According to DFT-PBE, Heusler Ni2NbGa (space group Fm-3m) has a lattice constant a of 5.989 Å. In experiments on it, a = 5.956 Å (experimental value quoted from Waki et al.).
At the DFT-PBEsol level, B20 OsSi shows a lattice constant a of 4.744 Å. In experiments on OsSi (P213), a = 4.729 Å (cubic).
At the r2SCANh level, chalcopyrite ZnSiAs2 shows a lattice constant a of 5.601 Å and a unit-cell parameter c of 10.898 Å. Experiment gives ZnSiAs2 (I-42d) a = 5.606, c = 10.886 Å (experimental value quoted from earlier work).
At the B3LYP level, green phase BaSm2CuO5 shows a lattice constant a of 12.483 Å, a b lattice parameter of 5.807 Å and a unit-cell parameter c of 7.437 Å. Experimentally, BaSm2CuO5 (Pnma) has a = 12.405, b = 5.744, c = 7.283 Å (diffraction, on the paper's own axes).
At the r2SCAN+D4 level, Cu2ZnSnSe4 (space group I-42m, tetragonal) shows a lattice constant a of 5.666 Å and a unit-cell parameter c of 11.372 Å. Experiment gives Cu2ZnSnSe4 (I-42m) a = 5.696, c = 11.385 Å.
At the DFT-r2SCAN level, ilmenite-type NaBiO3 shows a lattice constant a of 5.587 Å and a unit-cell parameter c of 15.856 Å. Experimentally, it has a = 5.56, c = 16.02 Å (diffraction).
According to B3LYP, beta-Nb3Br8 (remark: it relaxed far from the starting structure) has a lattice constant a of 7.237 Å and a unit-cell parameter c of 64.212 Å. When it is measured, a = 7.08, c = 38.975 Å (β).
At the r2SCAN+D3 level, K2S (space group Fm-3m) shows a lattice constant a of 7.344 Å. Measurements on it find a = 7.39 Å (fluorite, X-ray diffraction).